RbCdCl3 in Pnma; r2SCAN+rVV10; average volume per atom: 26.6 A^3/atom; vs lab value: volume = 26.90 Å³/atom (diffraction)
Sn(PF6)2 in Pa-3; r2SCAN, calibrated; IS (119Sn): 4.81 mm/s
ZnGa2GeN4 in Pmn21; HSE06 with spin-orbit coupling where it matters, at 300 K; m*_DOS,e (HSE06): 0.21 m_0
NaB3C in Pnma, carriers: electrons; a model fitted to full electron-phonon transport (PBEsol, on bands fitted to HSE06's); peak thermoelectric power factor for electron doping: 28 μW/(cm K²)
TeO2 in Fm-3m; DFT-HSE06; calculated minimum vertical gap between the valence and conduction bands: 3.59 eV; vs lab value: TeO2 (alpha-TeO2 (paratellurite), P41212): smallest direct gap = 3.79 eV (powder, diffuse reflectance spectroscopy)
NbSI3 in C2; r2SCAN+rVV10; mass density: 4.74 g cm⁻³; E_hull (compound itself excluded from the hull): 58 meV per atom; energy of cohesion: 3.48 eV/atom
K2ThCl6 in Pbcn; r2SCAN+rVV10; ω_max(Γ) without LO-TO splitting: 294 cm⁻¹
LaYNb2O2N4 in Pmc21; MPB, on r2SCAN with the gap of HSE06; minimum waveguide pitch (two guides, λ = 633 nm): 497 nm
W3Mo2Te6S4 in P1; DFT-r2SCAN; average volume per atom: 24.4 A^3/atom
Pt2TiO6 in Pbcn; Boltzmann equation in r2SCAN+U; off-diagonal share of the phonon thermal conductivity at 300 K in an r2SCAN+U BTE calculation: 1.87 %; ratio of κph along the most conductive direction to that along the least conductive (300 K, Boltzmann equation, r²SCAN+U): 1.59; minimum over directions of the lattice thermal conductivity κl at 300 K from Boltzmann transport using r2SCAN with a Hubbard U correction: 20.14 W/m-K; mean phonon Γ/ω at 300 K (r2SCAN+U BTE): 0.66 %; κl,avg (300 K, phonon BTE, r2SCAN+U): 26.63 W/m-K
CaPo in Fm-3m, carriers: electrons; a model fitted to full electron-phonon transport (PBEsol, on bands fitted to HSE06's, with spin-orbit coupling); peak directionally averaged thermoelectric power factor for electrons, predicted by a model fit to full matrix elements: 14 μW/(cm K²)
SrZnGaSi5As2 in P-3m1; DFT-HSE06; calculated minimum vertical gap between the valence and conduction bands: 1.26 eV